Calculated properties

1. monoclinic Pb6SeS5 [C2/m, monoclinic], +0.75% biaxial strain in the (010) plane: DFT-PBE cell volume per atom 27.9 Å³/atom
2. hexagonal SnSiO4 [P63mc, hexagonal]: DFT-PBE theoretical direct band gap 3.076 eV
3. orthorhombic AgLuSe2 [P212121, orthorhombic], +2.4% uniaxial strain along [100]: HSE06@PBE theoretical energy band gap 2.21 eV
4. L10 NiCu [P4/mmm], +4.5% biaxial strain in the (100) plane: PET-OMAD-S (machine-learned potential) total energy per atom referenced to zero strain 42.20 meV atom⁻¹, mean biaxial stress (tension positive) 13.50 GPa
5. HfSnSi2O8 [I-4m2]: LAK ΔEf -2.98 eV/atom
6. Ni3B [Pnma], +1.2% uniaxial strain along [010]: DFT (r2SCAN) theoretical energy band gap 0.00 eV [observed: unstrained Ni3B (Pnma): band gap 0 eV (a metal, no gap)]
7. MoO3 [Cmcm], +1% biaxial strain in the (010) plane: rev-vdW-DF2 (remark: doubtful: the gap is so narrow that the bands may be crossed or inverted) theoretical direct band gap 0.862 eV [observed: MoO3 (orthorhombic alpha-MoO3, Pnma): smallest direct gap 3.2 eV (nanostructure, diffuse reflectance spectroscopy)]
8. hexagonal ReSTe [P-6m2, hexagonal], at 6 GPa: PBE+D3(BJ) magnetic moment 0.08 μ_B/atom
9. orthorhombic aurous sulfate [Fddd, orthorhombic]: PBE+D3(BJ) (remark: doubtful) orientationally averaged effective hole mass (harmonic average) 1.231 m0
10. orthorhombic TiPbLi2Se4 [Pmm2, orthorhombic]: PET-OMat-S (machine-learned potential) ΔEf -0.93 eV/atom
11. orthorhombic AuCsSe [Cmcm, orthorhombic]: DFT-PBE (remark: without LO-TO splitting) ω_max(Γ) 225 cm-1
12. orthorhombic Ta3HfO8 [Cmmm, orthorhombic]: MACE-MPA-0 (machine-learned potential) compression modulus 299 GPa
13. CdHgSe2 [P-4m2]: PET-OMAD-S (machine-learned potential) cell volume per atom 28.5 Å³/atom
14. wurtzite boron monophosphide, -0.5% biaxial strain in the (0001) plane: RPBE orientationally averaged effective hole mass (harmonic average) 0.364 m0
15. monoclinic Mo2W3Si10 [C2/m, monoclinic]: DFT-PBEsol ΔEf -0.51 eV/atom
16. orthorhombic SnMn2S4 [Cmmm, orthorhombic], -2.4% biaxial strain in the (001) plane: DFT-PBEsol (remark: doubtful) density of electronic states g(E) within roughly 0.2 eV on either side of the Fermi level 0.137 states/eV per atom